Computed values

With SevenNet-0 (machine-learned potential), we obtain for tetragonal Ba3Zr2NbO9 in #123 a shear modulus (VRH average) of 79.87 GPa, a Hill-averaged Young's modulus of 203.9 GPa, a second-order elastic constant C11 of 278.8 GPa, a second-order elastic constant C12 of 86.89 GPa, a second-order elastic constant C13 of 88.61 GPa and a second-order elastic constant C33 of 283.2 GPa.
With DFT-r2SCAN, we obtain for tetragonal Cu2ZnPbS4 in #82 a V/N of 20.6 Å3/atom.
With PET-OMat-S+D3(BJ) (machine-learned potential), we obtain for Ba2ZrTiO6 in P4/mmm (+1.5% uniaxial strain along [110]) a V/N of 14.0 Å3/atom.
Calculations on tetragonal ThRu2Ge2 in #139 (+0.8% uniaxial strain along [110]) with PET-OMat-S (machine-learned potential) yield a strain energy of 0.896 meV/atom and a σ (uniaxial, tension positive) of 1.878 GPa.
Calculations on cubic CaCu3V4O12 in #204 with WC yield a magnetization M of 0.00 μ_B/atom.
With PET-MAD-S 1.6 (machine-learned potential), we obtain for rhombohedral PbHg3Se2Te2 in #160 a V/N of 27.6 Å3/atom.
With DFT-PBEsol, we obtain for Ta2O5 in C2/m (-0.8% uniaxial strain along [010]) a calculated electronic band gap of 3.17 eV. When unstrained Ta2O5 (Amm2) is measured, the band gap is 4.0 eV (powder, diffuse reflectance).
With SevenNet-l3i5 (machine-learned potential), we obtain for cubic AgCuCoAl in #216 (at 10 GPa) a V/N of 12.6 Å3/atom.
Calculations on triclinic Mn4TiVO8 in #1 with PBE+U yield an E_form of -2.37 eV per atom.
With DFT-PBEsol, we obtain for a sheet of HfZrSe4 (remark: doubtful: the gap is so narrow that the bands may be inverted) a hole effective mass (harmonic mean over directions) of 0.154 m_0.
Calculations on rhombohedral PbNb2O6 in #146 (+1.5% biaxial strain in the (0001) plane) with DFT-PBEsol yield a lattice parameter along the a axis of 10.63 Å, a c-axis lattice parameter of 11.48 Å, a calculated density of 6.508 g/cm3, an average nearest-neighbor distance ⟨d_NN⟩ of 1.975 Å, a shortest Pb nearest-neighbour distance of 2.300 Å and a longest Pb bond length in the first coordination shell of 3.015 Å. Experimentally, unstrained PbNb2O6 (phase not stated) has a density of 6.6 g/cm³ (298 K).
With DFT-PBEsol, we obtain for monoclinic ZrW2Mo in #10 (at 5 GPa) an electronic DOS in a window of about ±0.2 eV centered on the Fermi energy of 0.750 states/eV per atom and a mean Fermi speed of 5.148 10⁵ m/s.
Calculations on rhombohedral ScInO3 in #161 with DFT-PBE yield a V/N of 12.6 Å3/atom.
With MACE-MPA-0 (machine-learned potential), we obtain for rhombohedral LiICl2 in #166 a frequency of the lowest Γ-point optical mode (negative values denote imaginary frequencies) of -183.2 1/cm.
With DFT-PBEsol, we obtain for orthorhombic BaSnO3 in #74 (+1.6% uniaxial strain along [001], other dimensions held) an average nearest-neighbor distance ⟨d_NN⟩ of 2.227 Å, a shortest Sn nearest-neighbour distance of 2.068 Å and a longest Sn bond length in the first coordination shell of 2.085 Å.
Calculations on monoclinic CdZn5O6 in #8 (+1.2% biaxial strain in the (100) plane) with revPBE yield a calculated electronic band gap of 0.57 eV.
With PET-OMat-S (machine-learned potential), we obtain for an atomically thin sheet of TaMoTe4 an E_form of -0.31 eV per atom.
With DFT-PBE, we obtain for AuIn2 in Fm-3m (+1% biaxial strain in the (001) plane) a calculated electronic band gap of 0.00 eV. Experimentally, unstrained AuIn2 (Fm-3m) has a band gap of 0 eV (a metal, no gap).
Calculations on a sheet of SnMgO2 with HSE06@PBE yield a calculated electronic band gap of 3.36 eV.
Calculations on MoVS3Te in P3m1 (-1.2% biaxial strain in the (0001) plane) with DFT (LDA) yield a max. atomic spin moment m_s of 0.000 μB.
With DFT (LDA), we obtain for Hf4Ni7Ge6 in Im-3m (+4.5% biaxial strain in the (001) plane, other dimensions held) an electronic DOS in a window of about ±0.4 eV centered on the Fermi energy of 0.756 states/eV per atom.
Calculations on Ti3Se2Te4 in P3m1 (+4.5% uniaxial strain along [11-20], other dimensions held) with PBE+D3(BJ) yield a calculated electronic band gap of 0.00 eV.
With PET-OMat-S (machine-learned potential), we obtain for trigonal Cd2ZnS2Se in #156 a second-order elastic constant C44 of 17.61 GPa.
Calculations on hexagonal CdIn in #187 with DFT-r2SCAN yield a frequency of the lowest Γ-point optical mode (negative values denote imaginary frequencies) of 23.91 1/cm.